When Y2Te3 in Fddd is calculated with hybrid DFT (HSE06), the lowest optical phonon frequency at Γ (imaginary shown as negative) is 35.19 cm^-1.
When CsAgAlF6 in C2 is calculated with DFT-LDA, the calculated energy gap is 0.0 eV.
When Ta2Zr3 in Fmmm (on the lattice of Ta2Nb3) is calculated with MACE-MPA-0 (machine-learned potential) (remark: without LO-TO splitting), the top zone-centre optical mode is 173 cm^-1.
When Heusler GaNbRu2 in Fm-3m, #225 is calculated with DFT (r2SCAN), the lowest optical phonon frequency at Γ (imaginary shown as negative) is 193.6 cm^-1.
When Al3Ni2Sr in P6/mmm, #191 is calculated with DFT (PBEsol), the average volume per atom is 17 Å^3/atom.
We ran hybrid DFT (HSE06) on CuBiTiS4 in Imma (on the lattice of CuBiHfS4) and found that its calculated direct band gap is 0.848 eV.
When SrPtAl3 in I4mm is calculated with hybrid DFT (HSE06), the lowest optical phonon frequency at Γ (imaginary shown as negative) is 95.47 cm^-1.
When As4In5P in I-4m2, #119 is calculated with DFT-LDA (remark: without LO-TO splitting), the top zone-centre optical mode is 309 cm^-1.
When Cd7S4Se3 in R3m, #160 is calculated with DFT (PBEsol), the reciprocal of the direction-averaged inverse hole effective mass is 0.270 m_0, the Hill shear modulus is 16.39 GPa, the Hill-averaged Young's modulus is 44.85 GPa, the C11 is 80.20 GPa and the C12 is 48.33 GPa.
We ran HSEsol+SOC on HfLa2O5 in Cmcm, #63 and found that its calculated energy gap is 4.9 eV.
When chalcopyrite zinc tin arsenide in I-42d, #122 (-1% equibiaxial strain in (001)) is calculated with evGW@r2SCAN, the calculated direct band gap is 0.686 eV. In the lab, unstrained ZnSnAs2 (I-42d) shows a band gap of 0.75 eV.
We ran DFT (PBEsol) on O6Sr3V2 in I4/mmm, #139 (remark: doubtful) and found that its average volume per atom is 13 Å^3/atom.
When Ni6SnTa in P4/mmm, #123 (-1% equibiaxial strain in (110)) is calculated with DFT (r2SCAN), the lattice constant a is 3.662 Å, the c-axis length is 7.240 Å, the density is 11.15 g/cm³, the ⟨d_NN⟩ is 2.540 Å, the minimum first-shell coordination distance d_min of Sn is 2.566 Å and the longest Sn bond length in the first coordination shell is 2.618 Å.
When ThCr2Si2-type As2Rh2Sr (uniaxial [001] strain of +3.6%) is calculated with rev-vdW-DF2 (remark: without LO-TO splitting), the top zone-centre optical mode is 244 cm^-1.
When C2Mo3Sn2Ti in P3m1, #156 is calculated with PBEsol+SOC (remark: doubtful: it includes the strain energy of another functional's geometry), the formation energy is -0.3 eV/atom.
When TaMo3Ni2 in Fmm2 is calculated with EAM (force field), the Hill shear modulus is 112.0 GPa, the Hill-averaged Young's modulus is 291.9 GPa, the Poisson's ratio (Voigt–Reuss–Hill average) is 0.303, the longitudinal sound velocity v_l (polycrystalline) is 5.928 km/s, the shear sound speed (polycrystalline) is 3.149 km/s and the θ_D^el is 430.9 K.
When La3YSc2Se3S3 in Cm is calculated with DFT (PBEsol), the electronic DOS in a window of about ±0.4 eV centered on the Fermi energy is 0.490 states/eV per atom, the Hill shear modulus is 41.90 GPa, the Hill-averaged Young's modulus is 108.3 GPa, the Poisson's ratio (Voigt–Reuss–Hill average) is 0.293, the longitudinal sound velocity v_l (polycrystalline) is 5.002 km/s and the shear sound speed (polycrystalline) is 2.707 km/s.
We ran hybrid DFT (HSE06) on CuNi2Ru in P-6m2, #187 (uniaxial [1-100] strain of -1.5%) and found that its calculated energy gap is 0.0 eV.
When epsilon-Au3In (external pressure of 9 GPa) is calculated with PET-OMAD-S (machine-learned potential), the lowest optical phonon frequency at Γ (imaginary shown as negative) is 53.16 cm^-1.
When SeTe2 in R3m, #160 (external pressure of 0.5 GPa) is calculated with PET-MAD-S 1.6+D3(BJ) (machine-learned potential), the average volume per atom is 30 Å^3/atom.
When Hf3Se2 in I4/mmm, #139 (uniaxial [110] strain of +0.5%) is calculated with HSE06+D3(BJ) (remark: without LO-TO splitting), the top zone-centre optical mode is 217 cm^-1.
We ran DD-PBE0 on FH3K2Mg in Immm, #71 (-1% equibiaxial strain in (001)) and found that its calculated direct band gap is 6.747 eV.
When chromium disilicide in P4/mmm, #123 is calculated with hybrid DFT (HSE06) (remark: not the ground state), the lowest optical phonon frequency at Γ (imaginary shown as negative) is 201.2 cm^-1.
We ran DFT (PBEsol) on RuGe in Pm-3m (remark: doubtful: differences from other cells or methods may come from unequal k-meshes, smearings or other settings) and found that its direction-averaged CLTE at 300 K is 9.025 ×10⁻⁶ K⁻¹ and its Grüneisen parameter at 300 K is 2.273.
When AgAl2Ru2Ti in Cmmm, #65 (with the lattice vectors of TiRu2RhAl2) is calculated with DFT (r2SCAN), the ρ(300 K) is 18 micro-ohm cm.
When MgPt5 in Cmmm, #65 (uniaxial [100] strain of -0.75%) is calculated with BLYP, the calculated energy gap is 0.0 eV.
When Cd2Pb2S3Te in Pm, #6 is calculated with hybrid DFT (HSE06), the calculated direct band gap is 2.061 eV.
When AlPSSi in P3m1, #156 is calculated with PET-MAD-S 1.6+D3(BJ) (machine-learned potential), the formation energy is -0.6 eV/atom.
When Ba2ClCuO2 in R-3m, #166 is calculated with DFT (PBEsol), the average volume per atom is 24 Å^3/atom. Experiment gives Ba2ClCuO2 (R-3m) a volume of 24.99 Å³/atom (diffraction).
When CsKLi2S4Sn2 in Cm, #8 is calculated with DFT (r2SCAN), the average volume per atom is 28 Å^3/atom.
We ran MACE-MPA-0 (machine-learned potential) on AgOSeY in P4/nmm, #129 and found that its average volume per atom is 19 Å^3/atom.
When ZrPd2Cu in I4/mmm (on the lattice of ZrPd2Au) is calculated with DFT (r2SCAN), the ⟨d_NN⟩ is 2.869 Å and the mean distance d_avg of the 12 nearest atoms from the Cu site is 2.870 Å.